{"compound": "Mo4MnGaSe8", "space_group": "F-43m", "method": "PBEsol", "volume [Å³ per atom]": 20.3}
{"compound": "TlZr5", "space_group": "Cmmm, no. 65", "system": "biaxially strained by +1.6% in the (010) plane", "method": "PET-OMAD-S (machine-learned potential)", "volume [Å³ per atom]": 22.2}
{"compound": "RuIr", "space_group": "I4_1/amd, no. 141", "method": "PBEsol", "volume [Å³ per atom]": 13.7}
{"compound": "NbRbBr3", "space_group": "P6_3/mmc, no. 194", "method": "PBEsol", "volume [Å³ per atom]": 29.0}
{"compound": "Nb5Se3S", "space_group": "Cm, no. 8", "method": "PBEsol", "volume [Å³ per atom]": 17.9}
{"compound": "BiSnAu", "space_group": "R-3m, no. 166", "method": "LDA", "remark": "doubtful: it relaxed to a cell whose proportions differ from the given one's by over 8%", "volume [Å³ per atom]": 26.1}
{"compound": "GaAl3N2P2", "space_group": "P3m1", "system": "-1.5% biaxial strain in the (11-20) plane", "method": "MACE-MPA-0 (machine-learned potential)", "volume [Å³ per atom]": 15.3}
{"compound": "C15 NbCo2", "space_group": "Fd-3m", "method": "TM", "volume [Å³ per atom]": 12.3, "experimental value": "volume = 12.95 Å³/atom (diffraction)"}
{"compound": "Mg2GeO4", "space_group": "Fd-3m", "method": "rigid-ion Morse (force field)", "volume [Å³ per atom]": 10.4, "experimental value": "volume = 10.01 Å³/atom (diffraction)"}
{"compound": "GaCdAgTe2Se", "space_group": "Cc, no. 9", "method": "PBEsol", "volume [Å³ per atom]": 29.2}
{"compound": "Sr2MgS3", "space_group": "P-3m1", "method": "PBEsol", "volume [Å³ per atom]": 23.3}
{"compound": "Mo2CaO4", "space_group": "I4_1/amd, no. 141", "method": "PBEsol", "volume [Å³ per atom]": 11.4}
{"compound": "Li2MoO4", "space_group": "Fd-3m", "method": "HSE06", "volume [Å³ per atom]": 10.7, "experimental value": "Li2MoO4 (R-3): volume = 13.49 Å³/atom (150 K, diffraction)"}
{"compound": "inverse spinel Mg2TiO4", "space_group": "Imma", "system": "-1.5% biaxial strain in the (010) plane", "method": "MACE-MPA-0 (machine-learned potential)", "volume [Å³ per atom]": 10.8}
{"compound": "chalcopyrite AlCuTe2", "method": "PBEsol", "volume [Å³ per atom]": 26.9}
{"compound": "MnB4", "space_group": "Pnnm", "method": "MACE-MPA-0 (machine-learned potential)", "volume [Å³ per atom]": 7.2, "experimental value": "MnB4 (C2/m): volume = 7.33 Å³/atom (diffraction)"}
{"compound": "NiAs-type BeTe", "space_group": "P6_3/mmc, no. 194", "system": "at p = 5 GPa", "method": "r2SCAN", "volume [Å³ per atom]": 18.2}
{"compound": "PbSnInMg", "space_group": "P4mm, no. 99", "method": "SevenNet-l3i5 (machine-learned potential)", "remark": "doubtful: it relaxed to a cell whose proportions differ from the given one's by over 8%", "volume [Å³ per atom]": 27.2}
{"compound": "InCdAsS", "space_group": "R3m, no. 160", "method": "PET-MAD-S 1.6 (machine-learned potential)", "volume [Å³ per atom]": 27.0}
{"compound": "MgCuSTe", "space_group": "P4/mmm", "method": "PBEsol", "volume [Å³ per atom]": 19.4}
{"compound": "C12H12O4", "space_group": "C2/m", "system": "at 1.5 GPa", "method": "HSE06+D3(BJ)", "volume [Å³ per atom]": 8.0, "experimental value": "C12H12O4 (C2/m) at ambient pressure: volume = 9.20 Å³/atom (293 K, diffraction)"}
{"compound": "Co4Ir2MoW", "space_group": "Amm2, no. 38", "method": "r2SCAN", "volume [Å³ per atom]": 12.7}
{"compound": "Al2In3B3P8", "space_group": "P222, no. 16", "method": "r2SCAN", "volume [Å³ per atom]": 18.5}
{"compound": "CaSr2Ba3O6", "space_group": "C2, no. 5", "method": "rigid-ion Morse (force field)", "volume [Å³ per atom]": 18.2}
{"compound": "TiSb3P", "space_group": "Pm, no. 6", "system": "[010] axis strained uniaxially by +1%", "method": "PET-OMAD-S (machine-learned potential)", "volume [Å³ per atom]": 23.3}
{"compound": "BaSrGeS4", "space_group": "P21/m", "method": "HSE06", "volume [Å³ per atom]": 26.9}
{"compound": "Bi2LaInO6", "space_group": "R3", "method": "vdW-DF3-opt2", "volume [Å³ per atom]": 15.8}
{"compound": "Al2Ga4InAs7", "space_group": "R3m, no. 160", "method": "MACE-MPA-0 (machine-learned potential)", "volume [Å³ per atom]": 24.4}
{"compound": "VWNb2S8", "space_group": "Cmmm, no. 65", "method": "PBEsol", "volume [Å³ per atom]": 18.6}
{"compound": "NbMnSr2O6", "space_group": "Fm-3m, no. 225", "system": "relaxed from Fm-3m", "method": "r2SCAN", "volume [Å³ per atom]": 12.5}
{"compound": "PdPtCo2", "space_group": "P4/mmm, no. 123", "system": "spins antiparallel between neighbouring (100) planes", "method": "r2SCAN", "volume [Å³ per atom]": 13.4}
{"compound": "Ni9Co2Fe", "space_group": "P4/mmm, no. 123", "system": "at p = 2 GPa", "method": "SevenNet-0 (machine-learned potential)", "volume [Å³ per atom]": 10.8}